Calculated properties

Formula, Space group, Method, Energy of formation [eV per atom], measured
Cr2GeC MAX phase, P63/mmc, MS2, -0.04, -
Y5Pb3, P63/mcm, r2SCAN, -0.75, formation enthalpy -0.6934 eV/atom (direct isoperibol calorimetry)
chalcocyanite (CuSO4), -, "BEEF-vdW, with its ensemble's spread", -1.01, "formation enthalpy -771.4 kJ/mol (chalcocyanite, 298.15 K)"
Ni3Sn-type InSc3, -, revPBE+D3, -0.35, -
wurtzite ZnO, -, vdW-DF-cx, -1.50, "formation enthalpy -1.805 eV/atom (zincite, 298 K)"
B2 RhHf, -, r2SCAN, -0.89, formation enthalpy -191.6 kJ/mol (experimental value quoted from Topor and Kleppa)
Heusler MnFe2Si, -, "PET-OMATPES (a learned potential that was trained on r2SCAN), at its own relaxed structure and not DFT's", -0.18, -
orthorhombic CaSiN2, -, LDA, -1.58, -
L12 Pt3Er, -, MS2, -1.05, "formation enthalpy -370 kJ/mol (give or take 0.019, by direct synthesis calorimetry)"
trigonal CaI2, P-3m1, PBE, -1.65, formation enthalpy -536.8 kJ/mol (298.15 K)
OsGe2, C2/m, revPBE+D3, -0.17, -
BeI2, I41/acd, PBEsol, -0.56, BeI2 (phase not stated): formation enthalpy -192.5 kJ/mol (298.15 K)
inverse Heusler CoFe2Si, F-43m, "PET-OMATPES (a learned potential that was trained on r2SCAN), at its own relaxed structure and not DFT's", -0.33, -
monoclinic SeCl4, C2/c, optB88-vdW, -0.55, "formation enthalpy -188.7 kJ/mol (monoclinic, 298 K)"
Ba3MgSb2O9, P63/mmc, HSE06, -2.34, -
rhombohedral CsGeI3, R3m, HSE06, -0.91, -
monoclinic Cu4KAsS4, P21, r2SCAN, -0.47, -
chalcopyrite GaCuSe2, -, PBE, -0.48, formation enthalpy -316.6 kJ/mol
Al2ZnO4 spinel, -, MS2, -2.72, formation enthalpy -2071 kJ/mol (298 K)
CsCl-type CsBr, Pm-3m, r2SCANh, -2.05, formation enthalpy -97.7 kcal/mol (298 K)
CsCl-type TlI, Pm-3m, revPBE, -0.64, "TlI (Cmcm): formation enthalpy -29.6 kcal/mol (single crystal, 298 K)"
orthoferrite FeYbO3, Pnma, PBEsol, -2.25, -
Ti5Ge3, P63/mcm, "PET-OMATPES (a learned potential that was trained on r2SCAN), at its own relaxed structure and not DFT's", -0.75, "formation enthalpy -558.4 kJ/mol (powder, 298 K, Knudsen effusion mass spectrometry)"
orthorhombic SiP, Cmc21, LAK, -0.17, formation enthalpy -61.9 kJ/mol (298 K)